Calculated properties

rock-salt sodium fluoride (Fm-3m) by HSEsol -> calculated largest spacing between adjacent energy levels near the Fermi level 8.373 eV, calculated occupied-unoccupied gap 8.373 eV [experiment: band gap 11.0 eV]
NaIO$_2$F$_2$ (Cmcm) by WC -> calculated largest spacing between adjacent energy levels near the Fermi level 4.371 eV, calculated occupied-unoccupied gap 4.371 eV
Li$_{16}$Nb$_2$N$_8$O (R-3), neutral vacancy on the nitrogen sublattice (site 1 of 2), 27-atom cell by HSE06 -> calculated largest spacing between adjacent energy levels near the Fermi level 1.741 eV, calculated occupied-unoccupied gap 0.000 eV, total spin moment per cell 1 μ_B, maximum site-projected spin moment 0.377 μ_B
ordered WS$_{1.75}$Se$_{0.25}$ (P3m1), bismuth substituting for sulfur (site 7 of 7), 1 in 21 by rev-vdW-DF2 -> calculated largest spacing between adjacent energy levels near the Fermi level 0.672 eV, calculated occupied-unoccupied gap 0.000 eV
Sn2GeS2Se4, neutral Sn-on-Se antisite (site 3 of 4) in a sheet, 27-atom cell by HSE06 -> calculated largest spacing between adjacent energy levels near the Fermi level 0.871 eV, calculated occupied-unoccupied gap 0.365 eV
ordered Cs$_{0.5}$Na$_{0.5}$HO (Pm) by GGA-PBE -> calculated largest spacing between adjacent energy levels near the Fermi level 2.488 eV, calculated occupied-unoccupied gap 2.488 eV
GeSi5N8 (I-4) by RPBE -> calculated largest spacing between adjacent energy levels near the Fermi level 3.879 eV, calculated occupied-unoccupied gap 3.879 eV
Mg$_2$ZnO$_3$ (P-3m1), bismuth substituting for zinc, 1 in 4 by r²SCAN -> calculated largest spacing between adjacent energy levels near the Fermi level 2.760 eV, calculated occupied-unoccupied gap 0.000 eV
HfZrO4 (I41/a), N substituting for O, 6.25% N by HSE06@PBE -> calculated largest spacing between adjacent energy levels near the Fermi level 2.818 eV, calculated occupied-unoccupied gap 2.818 eV, total spin moment per cell 1 μ_B, maximum site-projected spin moment 0.268 μ_B
GaAlO$_3$ (R-3), neutral vacancy on the gallium sublattice, 40-atom cell by HSE06 -> calculated largest spacing between adjacent energy levels near the Fermi level 4.372 eV, calculated occupied-unoccupied gap 0.594 eV, total spin moment per cell 3 μ_B, maximum site-projected spin moment 0.608 μ_B [experiment: GaAlO3 (alloy, R-3c): band gap 6.45 eV (film, XPS energy-loss onset)]
In$_5$AlP$_6$ (Pm), neutral aluminum antisite on the indium site (site 1 of 5), 24-atom cell by PW91 -> calculated largest spacing between adjacent energy levels near the Fermi level 0.760 eV, calculated occupied-unoccupied gap 0.760 eV
silica (Imma), neutral vacancy on the oxygen sublattice (site 2 of 3), 36-atom cell by r²SCAN -> calculated largest spacing between adjacent energy levels near the Fermi level 5.851 eV, calculated occupied-unoccupied gap 5.851 eV [experiment: undoped SiO2 (amorphous, fused silica): band gap 9.0 eV (298 K)]